compound; symmetry; system; functional; remark; result; observed
BiNaCs₂Cl₆; Fm3̄m, cubic; -; r²SCAN+D4; -; "theoretical maximum gap around the Fermi energy 4.190 eV; theoretical electronic gap between occupied and empty levels 4.190 eV"; optical gap = 3.1 eV (powder, diffuse reflectance)
HgCs₂I₄; P2₁, monoclinic; iodine-site selenium (site 3 of 4), 1 in every 16 substituted; DSH; doubtful; theoretical maximum gap around the Fermi energy 2.723 eV; -
double perovskite HoBa₂SbO₆; -; -; HSE06; not the ground state; "theoretical maximum gap around the Fermi energy 5.590 eV; theoretical electronic gap between occupied and empty levels 5.590 eV; largest atomic spin magnetic moment 3.926 μ_B"; -
Cd6SSe2Te3; Pmm2; neutral S interstitial, 24-atom cell; DD-RSH-CAM; -; "theoretical maximum gap around the Fermi energy 1.844 eV; theoretical electronic gap between occupied and empty levels 1.844 eV"; -
ilmenite-type TiZnO₃; R3̄, rhombohedral; titanium-site germanium, 1 in every 8 substituted; HSE06; -; "theoretical maximum gap around the Fermi energy 4.863 eV; theoretical electronic gap between occupied and empty levels 4.863 eV"; undoped TiZnO3 (R-3): band gap = 3.1 eV
Li3AlGa2O6; C2/m; -; GW (G0W0 from PBEsol); -; "theoretical maximum gap around the Fermi energy 6.869 eV; theoretical electronic gap between occupied and empty levels 6.869 eV"; -
InCd₂SbO₆; R3, rhombohedral; neutral oxygen self-interstitial, periodic cell with 30 atoms; PBEsol; -; "theoretical maximum gap around the Fermi energy 0.584 eV; theoretical electronic gap between occupied and empty levels 0.584 eV"; -
Al₅Sb₃Te₃; Pm, monoclinic; -; BLYP; -; "theoretical maximum gap around the Fermi energy 0.803 eV; theoretical electronic gap between occupied and empty levels 0.803 eV"; -
GaIn₂P₃; Pmn2₁, orthorhombic; neutral oxygen interstitial, periodic cell with 24 atoms; HSE12; -; "theoretical maximum gap around the Fermi energy 1.933 eV; theoretical electronic gap between occupied and empty levels 1.933 eV"; -
tetradymite (Bi₂Te₂S); -; tellurium-site bromine, 1 in every 14 substituted; HSE06+D3(BJ); -; "theoretical maximum gap around the Fermi energy 0.435 eV; theoretical electronic gap between occupied and empty levels 0.000 eV"; undoped Bi2Te2S (R-3m): band gap = 0.22 eV (polycrystal, from the Seebeck coefficient against temperature)
B₇P₂As₃Sb₂; R3m, rhombohedral; -; M11; -; "theoretical maximum gap around the Fermi energy 4.708 eV; theoretical electronic gap between occupied and empty levels 4.708 eV"; -
NbBiBa₂O₆; C2/m, monoclinic; -; rev-vdW-DF2; -; "theoretical maximum gap around the Fermi energy 2.025 eV; theoretical electronic gap between occupied and empty levels 2.025 eV"; NbBiBa2O6 (double perovskite, R-3): band gap = 2.8 eV (film, 300 K, UV-vis-NIR absorption)
MgBaNa₂P₂O₈; P3̄, trigonal; phosphorus-site antimony, Sb doping level: 12.5%; HSE06; -; "theoretical maximum gap around the Fermi energy 5.641 eV; theoretical electronic gap between occupied and empty levels 5.641 eV"; -
GaInPSb; Cm, monoclinic; -; HISS+SOC; -; "theoretical maximum gap around the Fermi energy 0.683 eV; theoretical electronic gap between occupied and empty levels 0.683 eV"; -
Al₂O₃; P2₁/c, monoclinic; -; GW (G0W0 from HSE06); -; "theoretical maximum gap around the Fermi energy 7.471 eV; theoretical electronic gap between occupied and empty levels 7.471 eV"; Al2O3 (hR10, R-3c): band gap = 8.7 eV (ceramic, >99% purity)
Al₄InP₄As; R3m, rhombohedral; neutral indium vacancy, periodic cell with 40 atoms; r²SCAN+D3(BJ)-ATM; doubtful: the moment doesn't fit the electron count, so bands are partly filled on this k-mesh; "theoretical maximum gap around the Fermi energy 1.040 eV; theoretical electronic gap between occupied and empty levels 0.000 eV"; -
Hg₃As₂Cl₂; P1̄, triclinic; chlorine-site sulfur, 1 in every 10 substituted; HSE06+D3(BJ); -; "theoretical maximum gap around the Fermi energy 0.783 eV; theoretical electronic gap between occupied and empty levels 0.000 eV"; -
KRbCs₄Sb₂; P6̄m2, hexagonal; neutral antisite potassium on the rubidium sublattice, periodic cell with 32 atoms; HSE06; -; "theoretical maximum gap around the Fermi energy 0.674 eV; theoretical electronic gap between occupied and empty levels 0.674 eV"; -
Al₃GaIn₄N₈; Pm, monoclinic; neutral antisite gallium on the indium sublattice (site 4 of 4), periodic cell with 32 atoms; HISS; -; "theoretical maximum gap around the Fermi energy 2.937 eV; theoretical electronic gap between occupied and empty levels 2.937 eV"; -
enargite-type Cu₃PS₄; -; -; mBEEF; -; "theoretical maximum gap around the Fermi energy 1.599 eV; theoretical electronic gap between occupied and empty levels 1.599 eV"; -
Zn₃BeS₄; P4̄3m, cubic; -; SCAN0; -; "theoretical maximum gap around the Fermi energy 5.028 eV; theoretical electronic gap between occupied and empty levels 5.028 eV"; -
α-W₂LuKO₈; -; neutral oxygen vacancy (site 4 of 4), periodic cell with 24 atoms; DD-PBE0; -; "theoretical maximum gap around the Fermi energy 3.383 eV; theoretical electronic gap between occupied and empty levels 2.102 eV"; -
Ruddlesden-Popper Ba2ZrO4; I4/mmm; Pb substituting for Zr, 1 in 5; DD-r²SCANH; -; "theoretical maximum gap around the Fermi energy 5.529 eV; theoretical electronic gap between occupied and empty levels 5.529 eV"; -
ZrHfO₄; I4₁md, tetragonal; neutral oxygen vacancy (site 2 of 5), periodic cell with 48 atoms; PBEsol; -; "theoretical maximum gap around the Fermi energy 2.718 eV; theoretical electronic gap between occupied and empty levels 1.076 eV"; -
Cs₅HF₄; I4/m, tetragonal; neutral cesium vacancy (next to 4 F and 2 H), periodic cell with 30 atoms; HSE06; -; "theoretical maximum gap around the Fermi energy 4.229 eV; theoretical electronic gap between occupied and empty levels 0.288 eV; total magnetization of the cell 1 μ_B; largest atomic spin magnetic moment 0.366 μ_B"; -
MgAg2SiSSe3; Cm; -; DD-RSH-CAM; -; "theoretical maximum gap around the Fermi energy 2.364 eV; theoretical electronic gap between occupied and empty levels 2.364 eV"; -
Sr₃BaS₄; Cmmm, orthorhombic; sulfur-site selenium (next to 2 Ba and 4 Sr), 1 in every 16 substituted; r²SCAN0; -; "theoretical maximum gap around the Fermi energy 4.210 eV; theoretical electronic gap between occupied and empty levels 4.210 eV"; -
ZnCd₃S₃Se; Amm2, orthorhombic; zinc-site indium, 1 in every 4 substituted; HSE06; -; "theoretical maximum gap around the Fermi energy 1.407 eV; theoretical electronic gap between occupied and empty levels 0.000 eV"; -
Ga₅In₃Se₈; P3m1, trigonal; -; r²SCAN+D3(BJ); -; "theoretical maximum gap around the Fermi energy 0.973 eV; theoretical electronic gap between occupied and empty levels 0.973 eV"; -
SnGe₄SiN₈; F4̄3m, cubic; neutral nitrogen vacancy (next to 3 Ge and 1 Sn), periodic cell with 28 atoms; HSE06; -; "theoretical maximum gap around the Fermi energy 2.144 eV; theoretical electronic gap between occupied and empty levels 0.000 eV"; -
wurtzite BeO; P6₃mc, hexagonal; beryllium-site cadmium, 1 in every 18 substituted; HSE06; -; "theoretical maximum gap around the Fermi energy 7.214 eV; theoretical electronic gap between occupied and empty levels 7.214 eV"; undoped BeO (wurtzite, P63mc): band gap = 10.5 eV (approximate value)
Ti₂CaSrO₆; I4̄2m, tetragonal; -; LDA; -; "theoretical maximum gap around the Fermi energy 2.094 eV; theoretical electronic gap between occupied and empty levels 2.094 eV"; -